Computed values

CN2NbTi2 (Imm2) by optB88-vdW → volume 10 Å³/atom
PbSSeSn (P4/mmm) by rSCAN → calculated band gap 0.0 eV
CdP4 (cadmium tetraphosphide) (P21/c), +0.75% uniaxial strain along [001] by SevenNet-0 (machine-learned potential) → energy relative to the unstrained cell 0.111 meV/atom, uniaxial stress, positive in tension 0.237 GPa
CoFeNi2 (F-43m) by MACE-MPA-0 (machine-learned potential) → energy of formation 0.0 eV/atom
Ba4MnO12Os2 (R3m) by PBE+U → lattice constant a 5.834 Å, lattice constant c 28.74 Å
Ge2O6TiZr (Amm2) by MACE-MPA-0 (machine-learned potential) → lowest optical phonon at the zone centre (negative if imaginary) -216.0 cm⁻¹
VAsO5 (P21/c) by PBE+U → volume 14 Å³/atom; vs experimental value: volume = 11.92 Å³/atom (298 K, diffraction)
Al2As3GaInSb (Amm2) by PW91 (remark: doubtful: it includes the strain energy of another functional's geometry) → energy of formation -0.3 eV/atom
MgAlCH (P4/mmm), +0.75% uniaxial strain along [110] by RPBE (remark: without LO-TO splitting) → top optical phonon 902 cm-1
Bi3SeTe2 (P3m1), -2.4% biaxial strain in the (0001) plane by PBE0@PBE (remark: doubtful: the step to a band edge, which was taken from another method's bands, may not hold here) → calculated band gap 0.9 eV
TaMoSe4 (Pmmn), +3% biaxial strain in the (010) plane by PBE+D3(BJ) (remark: doubtful) → density of states within about 0.4 eV of the Fermi level 0.472 states/eV per atom
PtSb2 (P31m), on the lattice of PtBi2 by optB86b-vdW → density of states within about 0.4 eV of the Fermi level 0.440 states/eV per atom
rhombohedral barium titanium oxide, +2% biaxial strain in the (0001) plane, other dimensions held by rigid-ion Morse (force field) (remark: doubtful) → energy relative to the unstrained cell 12.43 meV/atom, mean in-plane stress, positive in tension 7.413 GPa
In2SeS (P-6m2) by DFT (LDA) → mean electron mass 0.09 m_e
Co3Fe2Ni3 (Pmmm) by PET-OMat-S (machine-learned potential) (remark: without LO-TO splitting) → top optical phonon 276 cm-1
Y3BiO4Se2 (Amm2), +1% biaxial strain in the (010) plane, other dimensions held by PBE0@PBE (remark: doubtful: the k-points may have missed a band edge, or a crossing of bands) → calculated band gap 3.3 eV